First-principles data

L12 Ag3In by GGA-PBE → atomic volume 19 Å³ per atom [measured: volume = 17.79 Å³/atom (diffraction)]
low quartz (SiO2), (11-20) plane strained biaxially by -0.75% by non-SCC DFTB (tight binding) → atomic volume 12 Å³ per atom [measured: unstrained SiO2 (P3221): volume = 12.56 Å³/atom (diffraction)]
Ag5CuSn2 (space group Pm, No. 6), ε_[001] = -1.2%, uniaxial by PET-OMat-S (machine-learned potential) → atomic volume 19 Å³ per atom
KBa4Sb3O (space group I4/mcm) by MACE-MPA-0+D3(BJ) (machine-learned potential) → atomic volume 35 Å³ per atom
4H-Ag by PET-OMat-S (machine-learned potential) → atomic volume 18 Å³ per atom [measured: volume = 18.04 Å³/atom (diffraction)]
ordered TiW0.5Mo0.5Al6 (space group I4/mmm, No. 139), at a pressure of 3 GPa by GGA-PBEsol → atomic volume 15 Å³ per atom
In3Ga2AlP6 (space group Cm, No. 8), (001) plane strained biaxially by +1.5% by DFT-LDA → atomic volume 23 Å³ per atom
Ag2Hf2O5 (space group P4/mmm, No. 123) by GGA-PBE → atomic volume 15 Å³ per atom
BaMg2Bi2 (space group P-3m1, No. 164), (0001) plane strained biaxially by +1.5% by PET-OMAD-S+D3(BJ) (machine-learned potential) → atomic volume 32 Å³ per atom [measured: unstrained BaMg2Bi2 (P-3m1): volume = 33.63 Å³/atom (diffraction)]
cubic PbTiO3 (space group Pm-3m, No. 221) by GGA-PBEsol → atomic volume 12 Å³ per atom [measured: PbTiO3 (P4mm): volume = 12.67 Å³/atom (158 K, diffraction)]
Pb3ZrNb2O9 (space group P4/mmm, No. 123), (001) plane strained biaxially by -1% by r²SCAN → atomic volume 14 Å³ per atom
Gd2Rh5B4 (space group Fmmm, No. 69) by PBE+U → atomic volume 14 Å³ per atom
spinel Sc2ZnSe4 by PET-OMat-S (machine-learned potential) → atomic volume 24 Å³ per atom
BiSb (space group P21/m), -3% uniaxial strain along [001] by PBE+D3 → atomic volume 33 Å³ per atom
AgCu2Sn (space group Pm), +1.6% uniaxial strain along [010] by DFT-LDA → atomic volume 15 Å³ per atom
In2GaSbAs2 (space group Imm2, No. 44) by GGA-PBEsol → atomic volume 28 Å³ per atom
ordered Mg0.5Zn0.5O (space group P3m1, No. 156) by PET-OMat-S (machine-learned potential) → atomic volume 12 Å³ per atom
NaNbO3 (space group R3m, No. 160) by PET-MAD-S 1.6 (machine-learned potential) → atomic volume 12 Å³ per atom [measured: NaNbO3 (Pbcm): volume = 11.88 Å³/atom (diffraction)]
ScBN2 (space group P3m1, No. 156) by r2SCAN+rVV10 → atomic volume 10 Å³ per atom
ordered Hf0.5Zr0.5NbO4 (space group P-4m2, No. 115) by GGA-PBE → atomic volume 11 Å³ per atom
ZnSiN2 (space group R3m, No. 160) by GGA-PBE → atomic volume 11 Å³ per atom
NaCuSe (space group P4/nmm, No. 129), (110) plane strained biaxially by +2.4% by PET-MAD-S 1.6+D3(BJ) (machine-learned potential) → atomic volume 18 Å³ per atom [measured: unstrained NaCuSe (P4/nmm): volume = 19.11 Å³/atom (diffraction)]
ordered GaTe0.25Se0.5S0.25 (space group P3m1, No. 156), (0001) plane strained biaxially by -1.2% by PBE+D3(BJ) → atomic volume 25 Å³ per atom
PtPd2NiSi2 (space group P-4m2, No. 115), (100) plane strained biaxially by -0.75% by GGA-PBEsol → atomic volume 14 Å³ per atom
SnO2 (space group C2221, No. 20) by PET-MAD-S 1.6+D3(BJ) (machine-learned potential) → atomic volume 21 Å³ per atom [measured: SnO2 (P42/mnm): volume = 11.92 Å³/atom (diffraction)]
CuCl (space group Fm-3m, No. 225) by PBE+U → atomic volume 17 Å³ per atom [measured: CuCl (P63mc): volume = 21.25 Å³/atom (diffraction)]
Sr3Zr2SnO9 (space group P4/mmm, No. 123) by rigid-ion Morse (force field) → atomic volume 14 Å³ per atom
GeBiSbSe4 (space group R3m, No. 160) by optB88-vdW → atomic volume 27 Å³ per atom
ZrTi3Si3Ge (space group Pm), +0.75% biaxial strain in the (010) plane by PET-OMAD-S (machine-learned potential) → atomic volume 16 Å³ per atom
ordered Hf0.5Zr0.5O2 (space group P-4m2, No. 115) by GGA-PBE → atomic volume 11 Å³ per atom
HfS2 (space group Fm-3m, No. 225) by PET-OMat-S (machine-learned potential) → atomic volume 20 Å³ per atom
Pt3Cu5 (space group P2/m, No. 10) by SevenNet-0 (machine-learned potential) → atomic volume 14 Å³ per atom